DFT results

Q: What does MACE-MPA-0 (machine-learned potential) give for Ba3Cu4Sb4 (space group C2/m)?
A: The modulus of rigidity (Hill average) is 23.37 GPa, the E$_{VRH}$ is 59.39 GPa, the ν$_{VRH}$ is 0.271, the isotropic aggregate V$_{P}$ is 3.409 km s⁻¹, the v$_{t}$ (polycrystal) is 1.912 km s⁻¹ and the elastic-constant Debye temperature T$_{D}$ is 210.6 K.

Task: estimate the SevenNet-0 (machine-learned potential) result for rhombohedral Co$_{4}$Sb$_{4}$SeS$_{3}$ (space group R3).
Answer: modulus of rigidity (Hill average) 37.83 GPa, E$_{VRH}$ 101.3 GPa, elastic tensor component C$_{11}$ 158.0 GPa, elastic tensor component C$_{12}$ 80.89 GPa, elastic tensor component C$_{13}$ 79.59 GPa and elastic tensor component C$_{33}$ 145.4 GPa

Q: What does PET-OMat-S (machine-learned potential) give for tetragonal Ni$_{2}$PdPtCr$_{2}$ (space group P4/mmm) (remark: not the ground state)?
A: The modulus of rigidity (Hill average) is 98.30 GPa, the E$_{VRH}$ is 251.9 GPa, the elastic tensor component C$_{11}$ is 370.4 GPa, the elastic tensor component C$_{12}$ is 81.82 GPa, the elastic tensor component C$_{13}$ is 138.5 GPa and the elastic tensor component C$_{33}$ is 273.4 GPa.

Q: What does MACE-MPA-0 (machine-learned potential) give for rocksalt aluminum monophosphide (space group Fm-3m)?
A: The modulus of rigidity (Hill average) is 51.36 GPa, the E$_{VRH}$ is 130.8 GPa, the elastic tensor component C$_{11}$ is 175.5 GPa, the elastic tensor component C$_{12}$ is 56.90 GPa, the elastic tensor component C$_{44}$ is 46.65 GPa and the ν$_{VRH}$ is 0.274.

Q: What does EAM (force field) give for monoclinic PdAgCo$_{2}$ (space group P2$_{1}$/m)?
A: The modulus of rigidity (Hill average) is 50.70 GPa, the E$_{VRH}$ is 138.0 GPa, the ν$_{VRH}$ is 0.361, the isotropic aggregate V$_{P}$ is 4.806 km s⁻¹, the v$_{t}$ (polycrystal) is 2.243 km s⁻¹ and the elastic-constant Debye temperature T$_{D}$ is 314.4 K.

In experiments on GeO2 (P42/mnm), the shear modulus is 150.9 GPa (rutile, 293 K, Hill average of single-crystal elastic constants, ultrasonic pulse), the Young's modulus is 378 GPa (tetragonal, isotropic average), the C11 is 337.2 GPa (single crystal, ultrasonics), the C12 is 188.2 GPa (single crystal, ultrasonics) and the C13 is 187.4 GPa (rutile structure, 298 K).
Q: What does DFT (PBEsol) give for tetragonal germanium oxide?
A: The modulus of rigidity (Hill average) is 133.4 GPa, the E$_{VRH}$ is 335.4 GPa, the elastic tensor component C$_{11}$ is 296.0 GPa, the elastic tensor component C$_{12}$ is 172.1 GPa and the elastic tensor component C$_{13}$ is 166.8 GPa.

Task: estimate the MEAM (force field) result for rhombohedral Ni$_{3}$Mn$_{2}$ (space group R-3m).
Answer: modulus of rigidity (Hill average) 61.59 GPa, E$_{VRH}$ 163.9 GPa, elastic tensor component C$_{11}$ 273.9 GPa, elastic tensor component C$_{12}$ 120.4 GPa, elastic tensor component C$_{13}$ 100.1 GPa and elastic tensor component C$_{33}$ 265.0 GPa

Q: What does MACE-MPA-0 (machine-learned potential) give for orthorhombic Ni$_{2}$Mn (space group Cmcm) (remark: not the ground state)?
A: The modulus of rigidity (Hill average) is 53.48 GPa, the E$_{VRH}$ is 142.4 GPa, the ν$_{VRH}$ is 0.332, the isotropic aggregate V$_{P}$ is 5.085 km s⁻¹, the v$_{t}$ (polycrystal) is 2.553 km s⁻¹ and the elastic-constant Debye temperature T$_{D}$ is 376.3 K.

Task: estimate the PET-OMAD-S (machine-learned potential) result for monoclinic PtPd$_{2}$Y$_{3}$Li$_{3}$Si$_{3}$ (space group Cm) (ordered Cm structure).
Answer: modulus of rigidity (Hill average) 28.51 GPa, E$_{VRH}$ 78.20 GPa, highest Gamma-point phonon wavenumber of the calculated cell 377.3 cm^-1, ΔE relative to the Imm2 configuration -0.222 meV/atom, ν$_{VRH}$ 0.371 and isotropic aggregate V$_{P}$ 4.599 km s⁻¹

Q: What does MACE-MPA-0 (machine-learned potential) give for cubic CdNi$_{7}$ (space group Fm-3m) (in the Ni$_{7}$Zn lattice)?
A: The modulus of rigidity (Hill average) is 93.77 GPa, the E$_{VRH}$ is 249.7 GPa, the elastic tensor component C$_{11}$ is 312.6 GPa, the elastic tensor component C$_{12}$ is 213.3 GPa, the elastic tensor component C$_{44}$ is 143.3 GPa and the ν$_{VRH}$ is 0.331.

Task: estimate the CHGNet 0.3.0 (machine-learned potential) result for monoclinic H$_{8}$Zn$_{3}$P$_{2}$O$_{12}$ (space group P2$_{1}$/c).
Answer: modulus of rigidity (Hill average) 19.27 GPa, E$_{VRH}$ 50.13 GPa, ν$_{VRH}$ 0.301, isotropic aggregate V$_{P}$ 4.615 km s⁻¹, v$_{t}$ (polycrystal) 2.463 km s⁻¹ and elastic-constant Debye temperature T$_{D}$ 385.7 K

Q: What does MACE-MPA-0 (machine-learned potential) give for triclinic BiSr$_{2}$SbO$_{2}$S$_{3}$ (space group P-1) (P-1 ordering, 80% unlike pairs)?
A: The modulus of rigidity (Hill average) is 13.75 GPa, the E$_{VRH}$ is 37.00 GPa, the highest Gamma-point phonon wavenumber of the calculated cell is 607.2 cm^-1, the ΔE relative to the Cm configuration is 1.398 meV/atom, the ν$_{VRH}$ is 0.346 and the isotropic aggregate V$_{P}$ is 3.385 km s⁻¹.

Q: What does PET-OMat-S (machine-learned potential) give for monoclinic Ca$_{8}$Te$_{3}$SeH$_{8}$ (space group C2/m)?
A: The modulus of rigidity (Hill average) is 34.49 GPa, the E$_{VRH}$ is 82.03 GPa, the ν$_{VRH}$ is 0.189, the isotropic aggregate V$_{P}$ is 5.043 km s⁻¹, the v$_{t}$ (polycrystal) is 3.122 km s⁻¹ and the elastic-constant Debye temperature T$_{D}$ is 387.2 K.

Q: What does EAM (force field) give for orthorhombic NiPtCo$_{2}$ (space group Amm2)?
A: The modulus of rigidity (Hill average) is 58.49 GPa, the E$_{VRH}$ is 160.5 GPa, the ν$_{VRH}$ is 0.372, the isotropic aggregate V$_{P}$ is 4.648 km s⁻¹, the v$_{t}$ (polycrystal) is 2.100 km s⁻¹ and the elastic-constant Debye temperature T$_{D}$ is 311.2 K.

Q: What does PET-OMat-S (machine-learned potential) give for tetragonal NiCo$_{5}$MoTa (space group P4/mmm)?
A: The modulus of rigidity (Hill average) is 120.4 GPa, the E$_{VRH}$ is 307.0 GPa, the elastic tensor component C$_{11}$ is 337.3 GPa, the elastic tensor component C$_{12}$ is 167.3 GPa, the elastic tensor component C$_{13}$ is 173.1 GPa and the elastic tensor component C$_{33}$ is 341.7 GPa.

Q: What does MACE-MPA-0 (machine-learned potential) give for monoclinic Zn$_{2}$GeAs$_{3}$ (space group Cm)?
A: The modulus of rigidity (Hill average) is 19.21 GPa, the E$_{VRH}$ is 51.56 GPa, the ν$_{VRH}$ is 0.342, the isotropic aggregate V$_{P}$ is 3.993 km s⁻¹, the v$_{t}$ (polycrystal) is 1.955 km s⁻¹ and the elastic-constant Debye temperature T$_{D}$ is 228.0 K.

Q: What does PET-OMat-S (machine-learned potential) give for tetragonal Ni$_{2}$CoMgB (space group P4/mmm)?
A: The modulus of rigidity (Hill average) is 83.07 GPa, the E$_{VRH}$ is 212.8 GPa, the elastic tensor component C$_{11}$ is 344.7 GPa, the elastic tensor component C$_{12}$ is 65.17 GPa, the elastic tensor component C$_{13}$ is 68.38 GPa and the elastic tensor component C$_{33}$ is 364.0 GPa.

Task: estimate the MACE-MPA-0 (machine-learned potential) result for RhCo3Ag (space group R3m).
Answer: modulus of rigidity (Hill average) 74.90 GPa, E$_{VRH}$ 196.1 GPa, elastic tensor component C$_{11}$ 312.7 GPa, elastic tensor component C$_{12}$ 130.7 GPa, elastic tensor component C$_{13}$ 93.40 GPa and elastic tensor component C$_{33}$ 284.1 GPa

Q: What does SevenNet-0+D3(BJ) (machine-learned potential) give for monoclinic C$_{5}$H$_{4}$Cl$_{2}$OS$_{2}$ (space group C2/c) (in the C$_{5}$H$_{4}$Br$_{2}$OS$_{2}$ lattice)?
A: The modulus of rigidity (Hill average) is 4.63 GPa, the E$_{VRH}$ is 11.84 GPa and the ν$_{VRH}$ is 0.279.

Task: estimate the SevenNet-0 (machine-learned potential) result for Mo3PtNi2 (space group Cmmm) (remark: doubtful: it relaxed to a cell whose proportions differ from the given one's by over 8%).
Answer: modulus of rigidity (Hill average) 52.04 GPa, E$_{VRH}$ 145.4 GPa, ν$_{VRH}$ 0.397, isotropic aggregate V$_{P}$ 5.037 km s⁻¹, v$_{t}$ (polycrystal) 2.083 km s⁻¹ and elastic-constant Debye temperature T$_{D}$ 292.2 K

Task: estimate the PET-OMat-S (machine-learned potential) result for Mn4Se2STe (space group I-42m) (remark: not the ground state).
Answer: modulus of rigidity (Hill average) 15.14 GPa, E$_{VRH}$ 40.53 GPa, elastic tensor component C$_{11}$ 53.93 GPa, elastic tensor component C$_{12}$ 36.81 GPa, elastic tensor component C$_{13}$ 35.81 GPa and elastic tensor component C$_{33}$ 52.54 GPa

Q: What does optB88-vdW give for cubic SnOsVLi (space group F-43m) (in the LiNbOsSn lattice)?
A: The modulus of rigidity (Hill average) is 26.17 GPa, the E$_{VRH}$ is 72.91 GPa, the elastic tensor component C$_{11}$ is 159.5 GPa, the elastic tensor component C$_{12}$ is 90.79 GPa and the elastic tensor component C$_{44}$ is 21.80 GPa.

Task: estimate the EAM (force field) result for orthorhombic NiFe$_{7}$ (space group Pmmm).
Answer: modulus of rigidity (Hill average) 77.08 GPa, E$_{VRH}$ 203.9 GPa, ν$_{VRH}$ 0.323, isotropic aggregate V$_{P}$ 6.011 km s⁻¹, v$_{t}$ (polycrystal) 3.076 km s⁻¹ and elastic-constant Debye temperature T$_{D}$ 455.1 K

Task: estimate the DFT (PBEsol) result for tetragonal HgCdSe$_{2}$ (space group P-4m2).
Answer: modulus of rigidity (Hill average) 14.56 GPa, E$_{VRH}$ 39.94 GPa, elastic tensor component C$_{11}$ 76.33 GPa, elastic tensor component C$_{12}$ 32.93 GPa, elastic tensor component C$_{13}$ 46.51 GPa and elastic tensor component C$_{33}$ 62.17 GPa